Computed values

When MgH2 (Pbcn) is measured, the bulk modulus is 44 GPa (295 K). r2SCAN gives γ-MgH2 (space group Pbcn, #60) a bulk modulus of 51 GPa. a calculation of masses (PBEsol's bands fitted to HSE06's, without spin-orbit coupling) gives Ca3S2Br2 (space group R-3m) a HSE06 Fermi surface complexity factor for electrons of 7.4, an electron density-of-states effective mass (HSE06) of 2.89 mₑ, an effective mass m* of electrons along the axis of smallest mass from the HSE06 hybrid functional of 0.51 mₑ, a min[E_CB2(k) − E_CB1(k)] for k near the CBM (HSE06) of 1.14 eV, an assured Fermi surface complexity factor for electrons from HSE06 of 7.4 and an assured electron density-of-states effective mass (HSE06) of 2.89 mₑ. Experiment gives PbI2 (layered hexagonal, P-3m1) a highest zone-centre phonon of 94.1 cm⁻¹ (film, 300 K, Raman). r2SCAN+rVV10 gives PbI2 (space group Fd-3m, #227) (remark: without LO-TO splitting) a maximum zone-center phonon frequency (no LO-TO splitting) of 115 cm⁻¹. r2SCAN gives ScTiH4 (space group P4/mmm, #123) a formation energy per atom of -0.7 eV per atom.